DFT results

Q: What does DFT (r2SCAN) give for B₄Mo₂NbV [Amm2]?
A: The atomic volume is 10 Å3/atom.

Q: What does hybrid DFT (HSE06) give for PdTe₄Y₅ [I4/m] (remark: doubtful: it includes the strain energy of another functional's geometry)?
A: The E_form is -1.4 eV/atom.

Task: estimate the GW (G0W0@PBEsol) result for C₃CoP₃Sr₃ [P6₃/m].
Answer: calculated electronic band gap 0.8 eV

Q: What does DFT (PBEsol) give for the (001) AgLaZn₂ surface [Pnma] (slab thickness = 15.3 Å)?
A: The specific surface energy is 1.0 J/m².

Q: What does hybrid DFT (HSE06) give for the (100) ordered Hg₀.₅Zn₀.₅Te surface [Pna2₁] (slab thickness = 3.8 Å)?
A: The mean NN distance is 2.640 Å, the slab thickness between the outermost nuclei is 2.108 Å and the minimum interatomic distance is 2.596 Å.

Q: What does MS1 give for an ultrathin sheet of CI₂Y₂ [P-3m1] (3 layers thick)?
A: The CBM effective mass is 0.35 m_e.

Task: estimate the vdW-DF-cx result for In substituting for Si in chalcopyrite ZnSiP2 [I-42d] (1 in 8).
Answer: calculated widest band gap in the vicinity of the Fermi level 1.264 eV and calculated highest occupied to lowest unoccupied eigenvalue gap 0.000 eV
Experimentally, undoped ZnSiP2 (I-42d) has a band gap of 2.07 eV (experimental pseudodirect gap quoted from Landolt-Börnstein).

Q: What does PBEsol+DMFT give for a substitutional Ga impurity at the Fe site (next to 8 Fe) in D03-ordered triiron aluminide (4.17% Ga substitution)?
A: The largest paramagnetic-state d-shell local moment at long times is 2.327 Bohr magnetons and the max. instantaneous d moment is 2.618 Bohr magnetons.

Q: What does MS-B86bl give for a neutral P vacancy (site 5 of 6) in GaAl4B3P8 [Cm] (32-atom cell) (remark: doubtful)?
A: The total spin moment ms of the cell is 0.129 Bohr magnetons and the maximum spin magnetic moment on a single atom is 0.036 Bohr magnetons.

Task: estimate the HISS+SOC result for the (110) surface of CaLaAuZn [F-43m] (7.7 Å film).
Answer: workfunction 2.9 eV

Q: What does hybrid DFT (HSE06) give for Br₅CdCs₃ [I4/mcm]?
A: The lattice parameter a is 9.781 Å and the unit-cell parameter c is 16.11 Å.
When it is measured, a = 9.563, c = 15.862 Å (diffraction).

Q: What does DFT (r2SCAN) give for a substitutional Sb impurity at the Ni site in double perovskite La₂NiO₆Ru (1/4 substitution)?
A: The calculated widest band gap in the vicinity of the Fermi level is 0.295 eV and the calculated highest occupied to lowest unoccupied eigenvalue gap is 0.000 eV.

Q: What does hybrid DFT (HSE06) give for ordered Mg₀.₂₅Hg₀.₂₅Zn₀.₅S [R3m]?
A: The E_form is -0.9 eV/atom.

Q: What does hybrid DFT (HSE06) give for a substitutional Pb impurity at the Ti site in Ni₄Ti₃ [R-3] (1/12 substitution) (remark: doubtful: the cells may differ in a second way, such as a distortion that only some of them made, so their differences needn't come from the stated change)?
A: The density of states within about 0.4 eV of the Fermi energy is 0.448 states/eV per atom.

Task: estimate the r2SCAN+SOC result for the (100) SbTaTi surface [I4/mmm] (slab thickness = 8.0 Å).
Answer: workfunction 4.3 eV

Task: estimate the DFT-LDA result for the (110) Co₂Pt surface [I4/mmm] (slab thickness = 9.3 Å).
Answer: density of states within about 0.2 eV of the Fermi energy 1.165 states/eV per atom, spin polarisation in the vicinity of the Fermi level -64.49 % and maximum spin magnetic moment on a single atom 1.841 Bohr magnetons

Task: estimate the DFT-LDA result for HfNbO₆Pb₂ [Fm-3m].
Answer: density of states within about 0.4 eV of the Fermi energy 0.370 states/eV per atom

Task: estimate the hybrid DFT (HSE06) result for the (100) AuLiS₂ surface [C2/m] (slab thickness = 13.4 Å).
Answer: mean NN distance 2.389 Å and slab thickness between the outermost nuclei 11.82 Å

Q: What does hybrid DFT (HSE06) give for a substitutional K impurity at the Zr site in orthorhombic calcium zirconate [Pnma] (1/8 substitution)?
A: The lattice parameter a is 5.811 Å, the length of lattice vector b is 8.156 Å, the unit-cell parameter c is 5.637 Å, the average nearest-neighbor distance at the 6-coordinate dopant site is 2.489 Å and the relative change in volume per atom is 3.979 %.

Q: What does hybrid DFT (HSE06) give for the (100) CoCu₂Zr surface [I4/mmm] (slab thickness = 5.4 Å) (remark: doubtful: it includes the strain energy of another functional's geometry)?
A: The specific surface energy is 1.3 J/m².

Q: What does DFT (PBEsol) give for MgZrPtAg [F-43m]?
A: The C44 is 53.01 GPa, the isotropic Poisson ratio (VRH) is 0.370, the longitudinal sound speed in the polycrystalline material is 4.323 km/s, the S-wave velocity of the polycrystalline material is 1.960 km/s and the ΘD (elastic) is 252.9 K.

Q: What does DFT (PBEsol) give for the (010) surface of Ag5Cu4 [Fmm2] (17.6 Å film)?
A: The workfunction is 4.5 eV.

Task: estimate the PBEsol+DMFT result for Fe substituting for Mo (next to 8 Mo) in WMo3 [Fm-3m] (1 in 24).
Answer: largest paramagnetic-state d-shell local moment at long times 2.226 Bohr magnetons and max. instantaneous d moment 2.589 Bohr magnetons

Task: estimate the r2SCAN+rVV10 result for a neutral Se-site vacancy in ordered PbS₀.₇₅Se₀.₂₅ [P2/m] (32-atom simulation cell, with respect to the elemental phases).
Answer: defect formation energy 2.4 eV